First-principles data

When the Co-Pd-Cu-In compound CoPdCuIn in F-43m, cubic (under 4 GPa) is calculated with r²SCAN+rVV10, the net magnetic moment μ is 0.5 μB per atom. When MoTiN2 in R-3m is calculated with PBE, the cell volume per atom is 10 A^3/atom. We ran PBE on vanadium nickel silicide (VNiSi) in F-43m, cubic (lattice fixed to that of TaNiSi) and found that its electronic density of states near the Fermi level (within about 0.2 eV) is 1.378 states/eV per atom, its average Fermi velocity is 1.196 10⁵ m/s, its spin polarisation of the electronic states near the Fermi level is 89.52 % and its maximum site-projected spin moment is 0.824 μ_B. We ran r2SCAN on indium yttrium aluminum nitride (In2Y3Al3N8) in Cm, monoclinic and found that its CBM effective mass is 0.27 m₀. We ran PBE on kyanite (Al2SiO5) in P-1, triclinic (uniaxially strained by +1% along [001]) and found that its lattice parameter a is 5.621 Å, its b-axis length is 7.196 Å, its unit cell dimension c is 8.014 Å, its theoretical density is 3.529 g/cm3, its average nearest-neighbor distance is 1.737 Å and its minimum distance from O to its nearest neighbors is 1.638 Å. Measurements on Al2SiO5 (P-1) find a = 7.126, b = 7.852, c = 5.572 Å (single crystal, single-crystal X-ray diffraction, on the paper's own axes). Measurements on unstrained Al2SiO5 (kyanite, P-1) find a density of 3.6 g/cm³ (specific gravity). We ran PBEsol on fcc Pt and found that its electronic density of states near the Fermi level (within about 0.2 eV) is 1.786 states/eV per atom, its average Fermi velocity is 4.308 10⁵ m/s, its shear modulus (VRH average) is 68.43 GPa, its Hill Young's modulus E_H is 190.3 GPa, its C11 is 361.6 GPa and its C12 is 255.4 GPa. Experiment gives Pt (Fm-3m) a shear modulus of 62 GPa, a Young's modulus of 173 GPa (fcc), a C11 of 347 GPa (fcc) and a C12 of 250.7 GPa (fcc, 298 K). We ran rigid-ion Morse (force field) on Ba2SrTi3O9 in Cmmm (at 4 GPa) and found that its cell volume per atom is 12 A^3/atom. We ran PBE on a two-dimensional (2D) nanosheet of HfSSe (uniaxially strained by +1.6% along a shortest lattice vector) and found that its lowest zone-centre optic mode frequency (negative when imaginary) is 99.73 cm^-1. We ran PBEsol on cubic PbCsF3 (biaxial ε_∥ = +1.5%, (001) plane) and found that its E(ε) − E(0) is 1.732 meV/atom and its average in-plane normal stress (+ tensile, − compressive) is 1.463 GPa. When lanthanum titanium iron silicide (LaTiFe4Si4) in C2/m, monoclinic (uniaxially strained by +1.5% along [010]) is calculated with PET-OMat-S (machine-learned potential), the E(ε) − E(0) is 1.572 meV/atom and the applied uniaxial stress (σ > 0 for tension) is 2.368 GPa. We ran WC on the Mn-Fe-Co compound MnFeCo6 in P4/mmm, tetragonal and found that its net magnetic moment μ is 0.8 μB per atom. When Sn3S2Se in Immm, orthorhombic (biaxial ε_∥ = -2%, (100) plane) is calculated with PBEsol, the computed energy gap is 0.0 eV.